Calculated properties

We ran GFN1-xTB (tight binding) on tetragonal SnSi4Ge5 (space group I-4m2) and found that its shear modulus (Hill average) is 33.88 GPa, its Young's modulus (Hill average) is 88.17 GPa, its elastic constant C11 is 126.7 GPa, its elastic constant C12 is 39.02 GPa and its elastic constant C13 is 57.09 GPa.

When monoclinic PtCu5 (space group P2/m) is calculated with DFT (PBE), the mean distance from the Cu site to its 12 nearest neighbours is 2.619 Å.

We ran PET-OMat-S (machine-learned potential) on cubic TlPb3 (space group Fm-3m) and found that its formation energy is 0.00 eV/atom.

We ran DFT (PBE) on tetragonal Pt8In2As (space group P4/mmm) and found that its lattice constant a is 4.041 Å, its lattice constant c is 11.29 Å, its density is 16.81 g/cm³ and its mean distance to the nearest neighbour is 2.716 Å. Experiment gives Pt8In2As (P4/mmm) a = 3.987, c = 11.113 Å (powder diffraction).

We ran BLYP on orthorhombic TiSi2O6 (space group C222) (at a pressure of 4 GPa) (remark: doubtful) and found that its electron effective mass is 3.01 m_e.

When monoclinic CrMnB8 (space group C2/m) is calculated with DFT (LDA) (remark: doubtful: it includes the strain energy of another functional's geometry), the formation energy is -0.34 eV/atom.

We ran r2SCAN+rVV10 on cubic WCl6 (space group Im-3m) ((001)-plane biaxial strain: -0.5%) and found that its energy relative to the unstrained cell is 0.412 meV/atom and its mean in-plane stress, positive in tension is -0.137 GPa.

We ran PBE+D3 on trigonal CuGaSSe (space group P3m1) ((11-20)-plane biaxial strain: +0.5%) and found that its theoretical band gap is 0.00 eV. Experimentally, unstrained CuGaSSe (I-42d) has an optical gap of 1.92 eV (temperature not clearly stated, probably 77 K, absorption).

When MnAu (space group Pm-3m) (-0.5% uniaxial strain along [001]) is calculated with PET-OMat-S (machine-learned potential), the volume is 16.6 Å³/atom.

We ran DFT (PBE) on rhombohedral Ni2H (space group R-3m) (ferromagnetic (11-20) sheets with alternating magnetization) and found that its largest spin moment on one atom is 0.000 μB and its energy relative to the ferromagnetic start is 2.36 meV per Ni atom.

When orthorhombic WMo (space group Cmmm) (+2% biaxial strain parallel to (100), zero out-of-plane strain) is calculated with DFT (r2SCAN), the theoretical band gap is 0.00 eV.

We ran DFT (PBEsol) on trigonal MgCdAsCl (space group P3m1) and found that its formation energy is -0.53 eV/atom.

We ran r2SCAN+rVV10 on NbW3S2Se6 (space group P3m1) (+3.6% biaxial strain in the (0001) plane, other dimensions held) and found that its density of states within about 0.4 eV of the Fermi level is 0.216 states/eV per atom.

We ran GW (G₀W₀@PBE) on trigonal Al2AsSb (space group P3m1) and found that its theoretical smallest direct gap is 1.113 eV.

When trigonal Re2SSe2Te (space group P3m1) is calculated with rVV10, the density of states within about 0.2 eV of the Fermi level is 0.796 states/eV per atom, the spin polarisation near the Fermi level is 16.65 % and the largest spin moment on one atom is 0.365 μB.

When dhcp Al (space group P63/mmc) (strained +2.25% in shear between [1-100] and [11-20]) is calculated with EAM (force field) (remark: without LO-TO splitting), the highest zone-center phonon is 302 cm-1.

We ran PET-OMat-S (machine-learned potential) on Ba4Ti3O10 (space group Cmce) (at 6 GPa) and found that its volume is 13.7 Å³/atom.

When ilmenite-type MnGeO3 (space group R-3) is calculated with r2SCAN+rVV10, the theoretical smallest direct gap is 1.829 eV.

When trigonal TiTaW2N4 (space group P3m1) (at a pressure of 6 GPa) is calculated with DFT (PBE), the lattice constant a is 3.042 Å, the lattice constant c is 12.01 Å, the density is 11.26 g/cm³, the mean distance to the nearest neighbour is 1.949 Å, the shortest distance from Ta to its first shell of neighbours is 1.982 Å and the longest distance from Ta to its first shell of neighbours is 2.099 Å.

When orthorhombic In3PAsSb (space group Imm2) is calculated with AM05, the volume is 29.9 Å³/atom.

When monoclinic PtPdSi2 (space group Cc) is calculated with MACE-MPA-0 (machine-learned potential) (remark: without LO-TO splitting), the highest zone-center phonon is 350 cm-1.

We ran PBE+D3 on orthorhombic InAlN2 (space group Pmc21) (remark: doubtful: it includes the strain energy of another functional's geometry) and found that its energy relative to the P3m1 order is -92.45 meV/atom.

When monoclinic Ta4Nb4As3P5 (space group Pm) (+1.6% uniaxial strain parallel to [100]) is calculated with PET-MAD-S 1.6 (machine-learned potential), the volume is 16.6 Å³/atom.

We ran SevenNet-0 (machine-learned potential) on BaNi2GeAs (space group C2/m) and found that its formation energy is -0.62 eV/atom.